First-principles data

[DFT (PBEsol)] CoGe4Pt7 (space group Pm), +3% biaxial strain in the (001) plane: unit-cell parameter a = 5.826 Å, lattice constant b = 4.120 Å, c lattice constant = 7.511 Å, crystal density = 15.80 g/cm³, mean nearest-neighbor separation = 2.441 Å, minimum first-shell distance around Pt = 2.400 Å
[DFT (r2SCAN)] Au8HfTiZn6 (space group Cmmm), +2.4% uniaxial strain along [100]: unit-cell parameter a = 6.948 Å, lattice constant b = 12.98 Å, c lattice constant = 5.792 Å, crystal density = 13.95 g/cm³, mean nearest-neighbor separation = 2.746 Å, minimum first-shell distance around Au = 2.714 Å
[r2SCAN+D3(BJ)] C24H12B2N4S4 (space group P-1), at 2 GPa: unit-cell parameter a = 7.578 Å, lattice constant b = 7.972 Å, c lattice constant = 9.236 Å, crystal density = 1.694 g/cm³, mean nearest-neighbor separation = 1.230 Å, minimum first-shell distance around C = 1.078 Å; vs experimental value: C24H12B2N4S4 (P-1): a = 7.862, b = 8.386, c = 9.745 Å (173 K, X-ray diffraction, on the paper's own axes)
[DFT (r2SCAN)] Cd3S2Se2Zn (space group P3m1): unit-cell parameter a = 4.146 Å, c lattice constant = 13.76 Å, crystal density = 5.064 g/cm³, mean nearest-neighbor separation = 2.518 Å
[DFT (PBEsol)] IrMnRhV (space group Pmmm), +3% biaxial strain in the (001) plane (remark: doubtful): unit-cell parameter a = 3.731 Å, lattice constant b = 3.882 Å, c lattice constant = 3.671 Å, crystal density = 12.52 g/cm³, mean nearest-neighbor separation = 2.617 Å, minimum first-shell distance around Mn = 2.617 Å
[DFT (r2SCAN)] Y6AgIn5 (space group Cmmm), +1.6% uniaxial strain along [001]: unit-cell parameter a = 5.271 Å, lattice constant b = 15.82 Å, c lattice constant = 7.547 Å, crystal density = 6.412 g/cm³, mean nearest-neighbor separation = 3.207 Å, minimum first-shell distance around Y = 3.181 Å
[HSE06+D3] Sn2PtS3Se3 (space group P3m1), +0.5% uniaxial strain along [1-100]: unit-cell parameter a = 3.699 Å, c lattice constant = 17.70 Å, crystal density = 6.078 g/cm³, mean nearest-neighbor separation = 2.548 Å, minimum first-shell distance around Se = 2.481 Å, largest Se–ligand distance in the first coordination shell = 2.670 Å
[DFT (r2SCAN)] Ga2GeO5 (space group Pnnm), at 10 GPa: unit-cell parameter a = 7.876 Å, lattice constant b = 8.130 Å, c lattice constant = 5.790 Å, crystal density = 5.232 g/cm³, mean nearest-neighbor separation = 1.788 Å, minimum first-shell distance around Ga = 1.859 Å; vs experimental value: Ga2GeO5 (Pnnm) at ambient pressure: density = 4.98 g/cm³
[hybrid DFT (HSE06)] BaSnO3 (space group R-3): unit-cell parameter a = 5.682 Å, c lattice constant = 17.31 Å, crystal density = 6.257 g/cm³, mean nearest-neighbor separation = 2.170 Å, minimum first-shell distance around Ba = 2.542 Å, largest Ba–ligand distance in the first coordination shell = 2.890 Å; vs experimental value: BaSnO3 (Pm-3m): density = 7.24 g/cm³
[hybrid DFT (HSE06)] AgCdCsTe2 (space group I-4m2): unit-cell parameter a = 4.662 Å, c lattice constant = 15.97 Å, crystal density = 5.818 g/cm³, mean nearest-neighbor separation = 3.124 Å
[DFT (r2SCAN)] CuMg2Ru (space group P4/mmm), +2% biaxial strain in the (110) plane: unit-cell parameter a = 4.174 Å, c lattice constant = 3.491 Å, crystal density = 5.825 g/cm³, mean nearest-neighbor separation = 2.721 Å, minimum first-shell distance around Ru = 2.721 Å, largest Ru–ligand distance in the first coordination shell = 3.003 Å
[DFT (r2SCAN)] NiSi2Zr (space group Cmcm): unit-cell parameter a = 3.698 Å, lattice constant b = 16.46 Å, c lattice constant = 3.819 Å, crystal density = 5.889 g/cm³, mean nearest-neighbor separation = 2.358 Å
[DFT (r2SCAN)] Al3Ni2Ru4SiTi2 (space group I4mm): unit-cell parameter a = 4.269 Å, c lattice constant = 17.28 Å, crystal density = 7.658 g/cm³, mean nearest-neighbor separation = 2.539 Å, minimum first-shell distance around Al = 2.527 Å, largest Al–ligand distance in the first coordination shell = 3.020 Å
[hybrid DFT (HSE06)] BaFNaTe (space group P4/nmm): unit-cell parameter a = 4.637 Å, c lattice constant = 10.29 Å, crystal density = 4.608 g/cm³, mean nearest-neighbor separation = 2.883 Å
[DFT (r2SCAN)] MoAs2 (space group C2/m), +1% biaxial strain in the (010) plane: unit-cell parameter a = 9.163 Å, lattice constant b = 3.305 Å, c lattice constant = 7.822 Å, crystal density = 7.906 g/cm³, mean nearest-neighbor separation = 2.558 Å, minimum first-shell distance around Mo = 2.587 Å; vs experimental value: MoAs2 (monoclinic OsGe2-type, C2/m): a = 9.062, b = 3.296, c = 7.715 Å (C12/m1 setting, powder XRD, on the paper's own axes)
[DFT (PBEsol)] Fe2NbO9Sr3 (space group P-3m1): unit-cell parameter a = 5.467 Å, c lattice constant = 6.715 Å, crystal density = 5.842 g/cm³, mean nearest-neighbor separation = 2.081 Å
[HSE06+D3] GaInSSe (space group R3m), +1.6% biaxial strain in the (0001) plane: unit-cell parameter a = 3.861 Å, c lattice constant = 49.18 Å, crystal density = 4.639 g/cm³, mean nearest-neighbor separation = 2.506 Å, minimum first-shell distance around Ga = 2.419 Å, largest Ga–ligand distance in the first coordination shell = 2.632 Å
[hybrid DFT (HSE06)] Ca3SiO (space group Imma), +1% uniaxial strain along [010]: unit-cell parameter a = 6.644 Å, lattice constant b = 9.507 Å, c lattice constant = 6.664 Å, crystal density = 2.593 g/cm³, mean nearest-neighbor separation = 2.513 Å, minimum first-shell distance around Si = 3.098 Å; vs experimental value: Ca3SiO (Imma): a = 6.67, b = 9.43, c = 6.67 Å (powder X-ray diffraction, on the paper's own axes)
[hybrid DFT (HSE06)] MoS4Sr (space group I41/amd), +4.5% biaxial strain in the (001) plane: unit-cell parameter a = 10.04 Å, c lattice constant = 7.508 Å, crystal density = 2.737 g/cm³, mean nearest-neighbor separation = 2.318 Å, minimum first-shell distance around Mo = 2.174 Å, largest Mo–ligand distance in the first coordination shell = 2.174 Å
[DFT (r2SCAN)] AgBaScSe3 (space group P21/m), -0.8% biaxial strain in the (001) plane: unit-cell parameter a = 8.274 Å, lattice constant b = 4.121 Å, c lattice constant = 9.548 Å, crystal density = 5.636 g/cm³, mean nearest-neighbor separation = 2.761 Å, minimum first-shell distance around Ba = 3.238 Å
[DFT (r2SCAN)] Al6MoW2 (space group C222), at 6 GPa: unit-cell parameter a = 4.753 Å, lattice constant b = 8.283 Å, c lattice constant = 6.708 Å, crystal density = 7.867 g/cm³, mean nearest-neighbor separation = 2.613 Å, average of the 10 shortest interatomic distances from the Mo site = 2.694 Å
[DFT (PBEsol)] CaMo2O4 (space group I41/amd): unit-cell parameter a = 6.789 Å, c lattice constant = 6.928 Å, crystal density = 6.156 g/cm³, mean nearest-neighbor separation = 2.134 Å
[DFT (r2SCAN)] ZrCoGe (space group Pnma), +0.5% biaxial strain in the (001) plane: unit-cell parameter a = 6.576 Å, lattice constant b = 3.942 Å, c lattice constant = 7.142 Å, crystal density = 7.994 g/cm³, mean nearest-neighbor separation = 2.505 Å, minimum first-shell distance around Zr = 2.729 Å
[HSE06+D3] C7H4Br2O (space group P21/m), +3% biaxial strain in the (010) plane: unit-cell parameter a = 4.211 Å, lattice constant b = 14.66 Å, c lattice constant = 6.327 Å, crystal density = 2.245 g/cm³, mean nearest-neighbor separation = 1.259 Å, minimum first-shell distance around H = 1.084 Å